Simulation summary

r2SCAN run on orthorhombic MgNi2 in Pnma finished: volume per atom = 12.3 Å³ per atom; vs measured: MgNi2 (P63/mmc): volume 13.29 Å³/atom (diffraction)
PBEsol run on hexagonal UFe6Ge6 in P6/mmm finished: volume per atom = 13.4 Å³ per atom
LDA run on monoclinic InGa3AlSb5 in Cm, +1.5% uniaxial strain along [1-100] finished: volume per atom = 29.6 Å³ per atom
PBEsol run on monoclinic Fe3Co2PtNi6 in Pm finished: volume per atom = 11.0 Å³ per atom